{"formula": "Al2O3", "sg": "R3m, #160", "measured": "Al2O3 (α (sapphire), R-3c): band gap 8.8 eV", "xc": "HSE06@PBE", "calculated smallest direct gap [eV]": 6.057}
{"formula": "β-Si3N4", "case": "started as P63/m", "measured": "Si3N4 (cubic spinel, Fd-3m): band gap 4.8 eV (powder, soft X-ray absorption and emission spectroscopy)", "xc": "PW91", "calculated smallest direct gap [eV]": 4.298}
{"formula": "MoSSe", "case": "nanosheet", "xc": "HSEsol", "calculated smallest direct gap [eV]": 2.262}
{"formula": "WMo3S8", "case": "sheet", "xc": "GFN1-xTB (tight binding)", "calculated smallest direct gap [eV]": 1.565}
{"formula": "CdPO3", "sg": "R3, #146", "case": "+2.4% uniaxial strain along [0001], other dimensions held", "xc": "PBE0@PBE", "calculated smallest direct gap [eV]": 3.272}
{"formula": "Zn2Cd2S3Se", "sg": "P3m1, #156", "case": "+3% biaxial strain in the (0001) plane, other dimensions held", "xc": "HSE06@PBE", "calculated smallest direct gap [eV]": 1.667}
{"formula": "K2BrCl", "sg": "P4/mmm, #123", "xc": "PBE0@PBE", "calculated smallest direct gap [eV]": 6.460}
{"formula": "W2S3Se", "sg": "P-3m1, #164", "case": "-1.2% biaxial strain in the (0001) plane", "xc": "vdW-DF-C09", "calculated smallest direct gap [eV]": 1.897}